Simulation summary

an estimate of Ce³⁺'s light (PBEsol ΔSCF and a learned potential's force constants, scaled to measurement) gives YLaF6 in P-6 an estimated energy of Ce³⁺'s 5d-4f emission of 4.83 eV.